DFT results

According to DFT-PBEsol, hexagonal GaInO3 (P63/mmc) has a volume per atom of 11.8 Å^3/atom. Experiment gives GaInO3 (P63/mmc) a volume of 11.42 Å³/atom (diffraction). According to PET-OMAD-S (machine-learned potential), rhombohedral ordered Sn0.25Si0.75 (R3m) (under biaxial strain of -0.75% in the (0001) plane) has a volume per atom of 23.0 Å^3/atom. At the DFT-r2SCAN level, monoclinic Ag2Te shows a volume per atom of 23.1 Å^3/atom. Measurements on it find a volume of 22.56 Å³/atom (297 K, diffraction). According to DFT-PBEsol, rhombohedral Ca3LaO12Ta3 (R3m) has a volume per atom of 12.6 Å^3/atom. At the PET-OMAD-S+D3(BJ) (machine-learned potential) level, CuI (P4/nmm) (-1% uniaxial strain along [110]) shows a volume per atom of 23.1 Å^3/atom. When unstrained CuI (F-43m) is measured, the volume is 27.74 Å³/atom (diffraction). At the EAM (force field) level, monoclinic Ag2TaTi (P2/m) shows a volume per atom of 17.7 Å^3/atom. According to DFT-PBEsol, brannerite-type CdO6V2 (under biaxial strain of +1% in the (010) plane) has a volume per atom of 11.9 Å^3/atom. In experiments on unstrained CdO6V2 (C2/m), the volume is 12.01 Å³/atom (diffraction). According to MEAM (force field), orthorhombic CoFe (Cmmm) has a volume per atom of 11.4 Å^3/atom. Measurements on CoFe (Pm-3m) find a volume of 11.66 Å³/atom (diffraction). According to PBE+D3(BJ), 3C-CSi (F-43m) (under biaxial strain of +1.5% in the (110) plane) has a volume per atom of 10.5 Å^3/atom. In the lab, unstrained CSi (F-43m) shows a volume of 10.35 Å³/atom (diffraction). According to PBE+U, rhombohedral Ba3CoGaO6 (R-3c) has a volume per atom of 14.8 Å^3/atom. According to PET-OMat-S+D3(BJ) (machine-learned potential), trigonal ordered GaSe0.75S0.25 (P3m1) has a volume per atom of 23.8 Å^3/atom. At the PET-OMat-S (machine-learned potential) level, monoclinic GeIrPt5Si5 (Pm) shows a volume per atom of 15.0 Å^3/atom.